Simulation summary

[DFT (PBEsol)] MnAl12 (space group Im-3), pressurized to 5 GPa: density of states within about 0.4 eV of the Fermi level = 0.276 states/eV per atom
[r2SCAN meta-GGA] rocksalt indium monophosphide (space group Fm-3m): volume = 21 Å³ per atom [lab value: InP (F-43m): volume 25.03 Å³/atom (diffraction)]
[r2SCAN meta-GGA] Ti2V2C3 (space group R3m), biaxially strained by -1% in the (0001) plane: lattice constant a = 2.980 Å, lattice constant c = 28.64 Å, density = 5.285 g/cm³, mean distance to the nearest neighbour = 2.046 Å, shortest distance from Ti to its first shell of neighbours = 2.064 Å, longest distance from Ti to its first shell of neighbours = 2.233 Å
[PET-OMat-S (machine-learned potential)] Hf2IrSi2 (space group P4/mbm): shear modulus (Hill average) = 101.7 GPa, Young's modulus (Hill average) = 256.1 GPa, elastic constant C11 = 315.2 GPa, elastic constant C12 = 147.2 GPa, elastic constant C13 = 114.2 GPa, elastic constant C33 = 240.2 GPa
[r2SCAN50] delafossite silver indium oxide, [11-20], [0001] shear strain component = +3.6%: calculated band gap = 4.7 eV [lab value: unstrained AgInO2 (α, delafossite, R-3m): band gap 1.92 eV]
[HSE06+D3] Al6Te2Se3S (space group P3m1), +2% biaxial strain in the (0001) plane, other dimensions held: calculated smallest direct gap = 2.164 eV, energy relative to the unstrained cell = 6.966 meV/atom, mean in-plane stress, positive in tension = 2.066 GPa
[WC] Ti6Al2O (space group P-3m1), pressurized to 6 GPa: reflectance at 589 nm = 55.74 %, refractive index at 589 nm = 3.138, extinction coefficient at 589 nm = 3.352, refractive index at 193 nm = 1.497, extinction coefficient at 193 nm = 1.925
[BEEF-vdW] TiCu5 (space group F-43m), +0.5% uniaxial strain along [110]: volume = 13 Å³ per atom
[MS0] Ag6AsPTe8 (space group Pm) (remark: doubtful: it includes the strain energy of another functional's geometry): energy of formation = 0.0 eV per atom
[DD-r2SCANH] C18H14N2S4 (space group P2_1/c): calculated smallest direct gap = 4.068 eV
[SevenNet-l3i5+D3(BJ) (machine-learned potential)] Ti2Sn3S2Se8 (space group P3m1): energy of formation = -0.7 eV per atom
[PET-OMAD-S (machine-learned potential)] Mg6S5Se (space group R3m) (remark: without LO-TO splitting): top optical phonon = 394 cm⁻¹